First-principles data

When the (01-12) facet of AgFe(CO3)(SeO3) (R3, No. 146) is calculated with r²SCAN+U (remark: may be polar), the surface energy is 0.4 J/m².

We ran r2SCAN meta-GGA on Cs2BeAlTiO4(AsO4) (P21) and found that its volume is 17 Å³ per atom.

When Mg2MnNi2Cu (Cmcm) is calculated with r2SCAN meta-GGA, the shear modulus is 54 GPa and the Young's modulus is 140 GPa.

We ran r2SCAN meta-GGA on Ba5Ru6O24 (barium ruthenium oxide) (P-1, No. 2) and found that its formation energy is -1.6 eV per atom.

When ordered Ge0.75Si0.25 (P-4m2, No. 115) is calculated with r2SCAN meta-GGA, the magnetic moment is 0.0 μB per atom.

We ran r2SCAN meta-GGA on the (11-4) surface of Ga23Si2As12P11 (Cm) and found that its surface energy is 0.8 J/m².

We ran r2SCAN meta-GGA on MnPd5Cd2 (C2/m) and found that its bulk modulus is 141 GPa.

When CaBe2(NH3)2F6 (P-3) is calculated with r²SCAN+rVV10, the magnetic moment is 0.0 μB per atom.

We ran r2SCAN meta-GGA on BaGd3YSi3O13 (P63) (remark: the magnetic order is undecided) and found that its largest atomic moment is 6.84 μB, its magnetisation is 0.00 T and its lead of parallel spins over the best other order is -1 meV per magnetic atom.

When the (0001) surface of BaRh2Sn (P63/mmc) is calculated with r2SCAN meta-GGA, the work function is 1.7 eV.

We ran r2SCAN meta-GGA on Mn2AlO6 (Pbcn) and found that its shear modulus is 135 GPa and its Young's modulus is 338 GPa.

When calcite-type aluminum orthoborate is calculated with r2SCAN meta-GGA, the volume is 8 Å³ per atom. Experiment gives it a volume of 7.91 Å³/atom (diffraction).